Simulation summary

Formula; Space group; Case; Method; Remark; Result; experiment
La3Y3ScSe8; #166; neutral Y-on-La antisite, 30-atom cell, from the pure elements; r2SCAN+SOC; doubtful: it includes the strain energy of another functional's geometry; formation energy E_f 0.47 eV; -
InGa3As4; Pm; Hg substituting for Ga (site 1 of 3), 1 in 12; HSE06; -; substitution energy E_sub 1.74 eV; -
La2Au6Al (11-20); #164; 9.4 Å film; r2SCAN+SOC; -; electronic density of states near the Fermi level (within about 0.2 eV) 0.428 states/eV per atom; -
AgCuAl; #11; -; MACE-MPA-0 (machine-learned potential); -; K0 101 GPa; -
Ti2Rh (110); #139; 4.3 Å film; HISS; -; calculated band-gap energy 0.00 eV; bulk Ti2Rh (phase not stated): band gap = 0 eV (a metal, no gap)
Bi2Te2S; #12; -; PET-MAD-S 1.6+D3(BJ) (machine-learned potential); -; cell volume per atom 31.3 Å^3/atom; Bi2Te2S (R-3m): volume = 32.29 Å³/atom (diffraction)
V5RuSi2; #115; Al on the Si site, 1 in 8; r2SCAN; -; electronic density of states near the Fermi level (within about 0.4 eV) 0.577 states/eV per atom; -
Fr3As; P63/mmc; (0001) surface, 5.7 Å film; PBEsol; doubtful; electron work function 1.87 eV; -